Calculated properties

## tetragonal BaO₂, +1.2% equibiaxial strain in (001)
r²SCAN results
remark: without LO-TO splitting
ω_max(Γ): 914 cm^-1
experiment: unstrained BaO2 (I4/mmm): highest zone-centre phonon 843 cm⁻¹ (powder, Raman)

## TaWCSi (P3m1, no. 156)
r²SCAN results
remark: without LO-TO splitting
ω_max(Γ): 640 cm^-1

## CrB-type CaSi, +1.6% equibiaxial strain in (001)
PET-OMAD-S (machine-learned potential) results
remark: without LO-TO splitting
ω_max(Γ): 382 cm^-1
experiment: CaSi (Cmcm): highest zone-centre phonon 355.9 cm⁻¹ (film, micro-Raman at room temperature)

## alpha-MoB2 (P6/mmm)
r²SCAN results
remark: without LO-TO splitting
ω_max(Γ): 867 cm^-1